With DFT-PBEsol, we obtain for La$_2$Al intermetallic [Pnma, No. 62] a V/N of 29.1 Å³/atom. With DFT (r2SCAN), we obtain for Ag$_5$Au$_2$ intermetallic [C2/m, No. 12] (ε$_{biax}$ = +2% in the (100) plane) a V/N of 17.6 Å³/atom. With MACE-MPA-0 (machine-learned potential), we obtain for MoPt$_3$ intermetallic [P6$_3$/mmc, No. 194] a V/N of 15.2 Å³/atom. Calculations on Rb2TaSBr5 [I4mm] with PET-OMAD-S (machine-learned potential) yield a V/N of 31.3 Å³/atom. Calculations on Ba$_2$La$_2$ZnW$_2$O$_{12}$ [R$\bar{3}$, No. 148] with DFT-PBEsol yield a V/N of 13.3 Å³/atom. With AM05, we obtain for NaPbMnH6 [F-43m] a V/N of 10.4 Å³/atom. Calculations on the iron palladium sulfide FePdS$_2$ [P$\bar{6}$m2, No. 187] (at p = 8 GPa) with DFT (r2SCAN) (remark: doubtful) yield a V/N of 14.8 Å³/atom. With r²SCAN+rVV10, we obtain for NbMnNiAl intermetallic [F$\bar{4}$3m, No. 216] a V/N of 13.1 Å³/atom. Calculations on the magnesium sulfide MgS [P3m1, No. 156] with PET-OMat-S (machine-learned potential) yield a V/N of 23.1 Å³/atom. Measurements on MgS (Fm-3m) find a volume of 17.61 Å³/atom (diffraction). Calculations on L10 TiAl with MACE-MPA-0 (machine-learned potential) yield a V/N of 16.1 Å³/atom. Calculations on C$_6$H$_6$In$_2$F$_2$S$_4$ [P$\bar{1}$, No. 2] (at p = 1 GPa) with rVV10 yield a V/N of 14.1 Å³/atom. Calculations on NiCo$_3$Ge$_3$Si [R3, No. 146] with r²SCAN+rVV10 yield a V/N of 11.6 Å³/atom. Calculations on Al$_3$In$_3$Se$_2$S$_4$ [P1, No. 1] with DFT-PBEsol yield a V/N of 21.1 Å³/atom. Calculations on Hg2Ge2As3P [C2] with DFT (r2SCAN) (remark: doubtful) yield a V/N of 24.6 Å³/atom. With DFT-PBEsol, we obtain for chalcopyrite CuGaS$_2$ (under uniaxial strain of -2% in the [110] direction) a V/N of 18.4 Å³/atom. In experiments on unstrained CuGaS2 (I-42d), the volume is 18.72 Å³/atom (diffraction). Calculations on K3SbO4 [P-43n] with DFT-PBEsol yield a V/N of 20.4 Å³/atom. With r²SCAN+D3(BJ), we obtain for the manganese iron selenide MnFeSe$_2$ [P$\bar{4}$m2, No. 115] (under uniaxial strain of +1.5% in the [001] direction) a V/N of 18.7 Å³/atom. With DFT-PBEsol, we obtain for PdAl$_3$Bi$_3$ intermetallic [I4mm, No. 107] a V/N of 21.9 Å³/atom. With DFT-PBEsol, we obtain for PtAu2AgIn2 [R3m] a V/N of 20.7 Å³/atom. With DFT (r2SCAN), we obtain for ZnAl$_2$O$_4$ spinel (under uniaxial strain of +0.5% in the [110] direction) a V/N of 9.4 Å³/atom. When unstrained ZnAl2O4 (Fd-3m) is measured, the volume is 9.44 Å³/atom (diffraction). Calculations on CH$_3$SiNO [Pnma, No. 62] with CHGNet 0.3.0+D3(BJ) (machine-learned potential) (remark: doubtful: it relaxed to a cell whose proportions differ from the given one's by over 8%) yield a V/N of 13.3 Å³/atom. Calculations on Zr$_2$MnZn intermetallic [P4/mmm, No. 123] (at p = 2.5 GPa) with hybrid DFT (HSE06) yield a V/N of 17.0 Å³/atom. Calculations on NiSiS [Pca21] with hybrid DFT (HSE06) yield a V/N of 13.7 Å³/atom. With PET-OMat-S (machine-learned potential), we obtain for the molybdenum iridium nickel silicide Mo$_2$IrNiSi$_2$ [F$\bar{4}$3m, No. 216] a V/N of 15.6 Å³/atom.